According to DFT-r2SCAN, GeSn6C in R3m has a density of states within about 0.2 eV of the Fermi energy of 0.287 states/eV per atom.
According to DFT-HSE06, BaTi<sub>2</sub>O<sub>5</sub> in Pnma, orthorhombic (+1.5% biaxial strain in the (100) plane) has a calculated smallest direct gap of 4.678 eV.
At the PET-OMat-S+D3(BJ) (machine-learned potential) level, C<sub>18</sub>H<sub>16</sub>N<sub>2</sub>O<sub>4</sub> in P-1, triclinic (at 1.5 GPa) shows a mean atomic volume of 8.6 Å³/atom. Experimentally, C18H16N2O4 (P-1) at ambient pressure has a volume of 9.92 Å³/atom (293 K, diffraction).
At the DFT-HSE06 level, rocksalt NpP shows a net spin moment of 1.84 Bohr magnetons per atom.
At the DFT (LDA) level, Sr<sub>3</sub>MnN<sub>3</sub> in P6<sub>3</sub>/m, hexagonal shows a density of states within about 0.4 eV of the Fermi energy of 0.503 states/eV per atom, a spin polarisation near the Fermi level of 46.90 % and a largest local magnetic moment (spin contribution) of 1.036 Bohr magnetons.
According to DFT-HSE06, MgSiO3 post-perovskite in Cmcm (at 3 GPa) has a strong-absorption onset (α = 10 μm⁻¹) of 8.619 eV, a R(589 nm) of 6.812 %, a refractive index at a wavelength of 589 nm of 1.706, an imaginary part of the refractive index at 589 nm of 0.000, a refractive index at a wavelength of 193 nm of 1.834 and an imaginary part of the refractive index at 193 nm of 0.000. In experiments on MgSiO3 (clinoenstatite, P21/c) at ambient pressure, the refractive index is 1.66 (at 589 nm).
At the DFT (LDA) level, C6FI2N3O6 in C2 (-2% uniaxial strain along [001]) shows a calculated VBM–CBM gap of 1.81 eV.
At the HSE12s level, Au<sub>8</sub>SF<sub>6</sub> in R-3, rhombohedral shows a calculated VBM–CBM gap of 0.74 eV.
At the HSE03 level, Mn<sub>6</sub>NiBi<sub>2</sub> in P-62m, hexagonal (-1% biaxial strain in the (10-10) plane) shows a mean atomic volume of 19.8 Å³/atom.
At the MACE-MPA-0 (machine-learned potential) level, BaScAl<sub>2</sub>O<sub>6</sub> in R-3, rhombohedral shows an incompressibility of 89 GPa.
According to EAM (force field), Ag<sub>5</sub>Cu<sub>3</sub> in I4mm, tetragonal (-2% uniaxial strain along [100]) has a mean atomic volume of 15.1 Å³/atom.
According to DFT-HSE06, Ir4BSi in C2/m has a density of states within about 0.2 eV of the Fermi energy of 0.358 states/eV per atom.
At the DFT (LDA) level, ordered Ta<sub>0.5</sub>Nb<sub>1.5</sub>PtSi<sub>2</sub> in Cm, monoclinic shows a calculated VBM–CBM gap of 0.00 eV.
At the DFT-r2SCAN level, ordered Hf<sub>0.5</sub>Ti<sub>1.5</sub>CN in Pmmm, orthorhombic (+1% biaxial strain in the (001) plane, other dimensions held) shows an avg. NN distance r<sub>NN</sub> of 2.169 Å, a minimum distance from C to its nearest neighbors of 2.167 Å and a maximum distance from C to its first-shell neighbors of 2.244 Å.
At the DFT-r2SCAN level, ZrGeSi<sub>2</sub>O<sub>8</sub> in P3, trigonal shows a crystal density of 2.576 g/cm^3, an avg. NN distance r<sub>NN</sub> of 1.653 Å, a cell parameter a of 5.279 Å, a c-axis length of 9.294 Å and a mean distance between the zirconium site and the 4 closest atoms of 1.952 Å.
At the GW (G0W0@r2SCAN) level, Mg5PbSSe5 in R3 shows a calculated smallest direct gap of 3.506 eV.
At the DFT-HSE06 level, BaYFe<sub>2</sub>O<sub>5</sub> in P4/mmm, tetragonal (remark: not the ground state) shows a formation energy of -2.47 eV atom⁻¹.
According to HSEsol, Cr<sub>3</sub>GaC<sub>2</sub> in P6<sub>3</sub>/mmc, hexagonal (+1% uniaxial strain along [11-20], other dimensions held) has a calculated VBM–CBM gap of 0.00 eV.
At the PET-OMat-S (machine-learned potential) level, LuFeSi in Cmcm, orthorhombic (remark: without LO-TO splitting) shows a highest phonon wavenumber at q = 0 (without LO–TO splitting) of 340 1/cm.
According to mBEEF, FeCuSi in P63/mmc (remark: not the ground state; doubtful: it includes the strain energy of another functional's geometry) has a formation energy of -0.01 eV atom⁻¹.
According to DD-RSH-CAM, ordered Mg<sub>0.5</sub>Hg<sub>0.25</sub>Zn<sub>0.25</sub>S in Cm, monoclinic (-1.5% biaxial strain in the (010) plane) has a calculated VBM–CBM gap of 3.07 eV.
According to SevenNet-0 (machine-learned potential), Ag<sub>2</sub>AsF<sub>8</sub> in C2/m, monoclinic (remark: doubtful: it includes the strain energy of another functional's geometry) has a formation energy of -1.62 eV atom⁻¹.
At the rMS-RPBEl level, LaN<sub>2</sub> in Fm-3m, cubic shows a density of states within about 0.2 eV of the Fermi energy of 1.396 states/eV per atom and an average Fermi velocity of 3.098 10⁵ m/s.
At the DFT-r2SCAN level, MgNiGaO4 in Imma (+1% biaxial strain in the (100) plane) shows a cell parameter a of 5.786 Å, a b-axis length of 5.964 Å, a c-axis length of 8.103 Å, a crystal density of 5.148 g/cm^3, an avg. NN distance r<sub>NN</sub> of 1.901 Å and a minimum distance from Mg to its nearest neighbors of 2.033 Å.
According to DFT-PBEsol, AgIn<sub>5</sub> in I4/mcm, tetragonal (at 3 GPa) has a mean atomic volume of 23.0 Å³/atom.
At the DFT-r2SCAN level, ordered In<sub>1.5</sub>Al<sub>0.5</sub>NP in Cm, monoclinic (on the lattice of In3AlN2As2) shows a density of states within about 0.2 eV of the Fermi energy of 0.088 states/eV per atom.
According to PET-OMat-S (machine-learned potential), ordered Hg<sub>0.2</sub>Zn<sub>0.8</sub>S<sub>0.6</sub>Se<sub>0.4</sub> in Imm2, orthorhombic has an incompressibility of 60 GPa.
At the DFT (LDA) level, Zn<sub>7</sub>CuO<sub>8</sub> in P4/mmm, tetragonal shows a net spin moment of 0.00 Bohr magnetons per atom.
According to r2SCAN+D3(BJ), C<sub>4</sub>H<sub>6</sub>N<sub>4</sub>O<sub>4</sub> in R-3, rhombohedral has a cell parameter a of 23.03 Å, a crystal density of 1.794 g/cm^3, an avg. NN distance r<sub>NN</sub> of 1.122 Å, a minimum distance from O to its nearest neighbors of 1.026 Å and a maximum distance from O to its first-shell neighbors of 1.259 Å. In the lab, it shows a = 23.093, c = 6.603 Å (293 K, diffraction).
At the MACE-MPA-0 (machine-learned potential) level, ordered Ta<sub>3</sub>W<sub>0.5</sub>Mo<sub>0.5</sub> in Cmmm, orthorhombic shows a mean atomic volume of 17.7 Å³/atom.
At the PET-OMat-S (machine-learned potential) level, Na<sub>2</sub>CdSiSeS<sub>3</sub> in Cm, monoclinic shows a mean atomic volume of 22.4 Å³/atom.
At the PET-MAD-S 1.6 (machine-learned potential) level, CsMgZn<sub>3</sub>As<sub>3</sub> in Pmm2, orthorhombic shows a formation energy of -0.53 eV atom⁻¹.